Calculated properties

* β-gallium(II) selenide (P63/mmc), under biaxial strain of +0.8% in the (0001) plane: PBE+D3(BJ) cell length a 3.800 angstrom, c-axis lattice parameter 15.87 angstrom, mass per unit volume 4.976 g/cm^3, average nearest-neighbor distance 2.465 angstrom, minimum distance from Ga to its nearest neighbors 2.445 angstrom, largest Ga–ligand distance in the first coordination shell 2.485 angstrom; vs measured: unstrained GaSe (hexagonal, P63/mmc): density 5.03 g/cm³; unstrained GaSe (β, P63/mmc): a = 3.759, c = 16.04 Å
* BaPbZr2O6 (P4/mmm), (001) in-plane biaxial strain of +1%, no out-of-plane cell relaxation: DFT (PBE) (remark: doubtful) hole effective mass (harmonic mean over directions) 1.649 mₑ
* ordered ReS1.25Se0.75 (P3m1): PBE+D3(BJ) enthalpy of formation -0.3 eV per atom
* MgCo3C2 (P6422): DFT (PBE) cell length a 4.884 angstrom, c-axis lattice parameter 8.311 angstrom
* GaAl5P6 (Cm): PET-MAD-S 1.6 (machine-learned potential) volume per atom 20 Å³/atom
* GaAlSb2 (P3m1): MACE-MPA-0 (machine-learned potential) volume per atom 30 Å³/atom
* IrH3 (R-3c): SevenNet-l3i5 (machine-learned potential) volume per atom 8 Å³/atom
* CdZnSeTe (R3m), under biaxial strain of -3.6% in the (10-10) plane: optB88-vdW volume per atom 29 Å³/atom
* HfSn2SiO8 (P3m1): PW91 computed E_gap 2.7 eV
* Sc3InN4 (P-43m): DFT (PBE) (remark: without LO-TO splitting) highest Γ-point phonon frequency 603 cm^-1
* wurtzite GaP (P63mc), -1% biaxial strain in the (0001) plane: HSE06@PBE computed E_gap 2.1 eV; vs measured: GaP (wurtzite, P63mc): band gap 2.13 eV (nanostructure, 4 K)
* C49 zirconium disilicide, under biaxial strain of +1.2% in the (001) plane: DFT (PBE) largest Zr–ligand distance in the first coordination shell 3.027 angstrom, (001) out-of-plane strain -0.622 %